Computed values

ordered Ti₀.₇₅Hf₀.₂₅ (space group P6₃/mmc, no. 194)
functional: PBEsol
formation energy: 0.02 eV per atom

WTiC2 (space group Pmm2)
functional: LDA
remark: doubtful: it includes the strain energy of another functional's geometry
formation energy: -0.19 eV per atom

Sc3YGa2N6 (space group Cm)
functional: PBEsol
formation energy: -1.33 eV per atom

ordered Hf₀.₅Zr₀.₅O₂ (space group Pmmn, no. 59)
functional: SCAN
remark: doubtful: it includes the strain energy of another functional's geometry
formation energy: -3.85 eV per atom

ZrAl₂ (space group Fd3̄m, no. 227)
functional: LDA
formation energy: -0.55 eV per atom
experiment: ZrAl2 (P63/mmc): formation enthalpy -147 kJ/mol, or -0.5079 eV/atom (298.15 K, value recommended from a review of earlier thermodynamic measurements)

Na3Bi (space group Fm-3m)
functional: PBE
formation energy: -0.37 eV per atom
experiment: Na3Bi (P63/mmc): formation enthalpy -180 kJ/mol, or -0.46 eV/atom (powder, experimental enthalpy quoted from thermochemical tables)

Zr₃CN (space group R3c, no. 161)
functional: PBE
formation energy: -1.05 eV per atom

TiHf₂NbO₈ (space group Cmm2, no. 35)
functional: MACE-MPA-0 (machine-learned potential)
formation energy: -3.29 eV per atom

Ge₂SiC (space group P6̄m2, no. 187)
functional: r2SCAN+rVV10
formation energy: 1.26 eV per atom

Zn₆SSe₅ (space group P3m1, no. 156)
functional: vdW-DF-cx
formation energy: -0.63 eV per atom

AlTaCl8 (space group P2)
functional: LAK
remark: doubtful: it includes the strain energy of another functional's geometry
formation energy: -1.71 eV per atom

CuNiO₂ (space group P4/mmm, no. 123)
functional: PBEsol
remark: doubtful
formation energy: -0.50 eV per atom

Nb₂Mo₄IrPt (space group Pm, no. 6)
functional: r2SCAN
formation energy: -0.23 eV per atom

MnFePtCo (space group P4mm, no. 99)
functional: PBE
formation energy: -0.13 eV per atom

InBAl₂N₄ (space group Pm, no. 6)
functional: PET-OMat-S (machine-learned potential)
formation energy: -0.72 eV per atom

Li₂TaVO₆ (space group R3̄, no. 148)
functional: PBEsol
remark: doubtful: it includes the strain energy of another functional's geometry
formation energy: -2.53 eV per atom

InSbSe₂Te (space group R3m, no. 160)
functional: r2SCAN
remark: doubtful: it includes the strain energy of another functional's geometry
formation energy: -0.35 eV per atom

TiWCN (space group R3m, no. 160)
functional: PW91
remark: doubtful: it includes the strain energy of another functional's geometry
formation energy: -0.73 eV per atom

VPtTe₄ (space group C2/m, no. 12)
functional: PET-OMat-S (machine-learned potential)
remark: doubtful: it includes the strain energy of another functional's geometry
formation energy: -0.29 eV per atom

Ni₂Si (space group Fm3̄m, no. 225)
functional: PBE
formation energy: -0.40 eV per atom
experiment: Ni2Si (anti-PbCl2 type, low-temperature form, Pnma): formation enthalpy -132 kJ/mol, or -0.455 eV/atom (298 K)

Ba3SrTa2O9 (space group P-3m1)
functional: r2SCAN
remark: doubtful: it includes the strain energy of another functional's geometry
formation energy: -3.28 eV per atom

TaCoAl₂ (space group Fmmm, no. 69)
functional: LDA
remark: doubtful: it includes the strain energy of another functional's geometry
formation energy: -0.10 eV per atom

Ti2TaCo3 (space group Cm)
functional: rev-vdW-DF2
remark: doubtful: it includes the strain energy of another functional's geometry
formation energy: -0.20 eV per atom

KYTi₂O₆ (space group P4/mmm, no. 123)
functional: PBE
formation energy: -2.99 eV per atom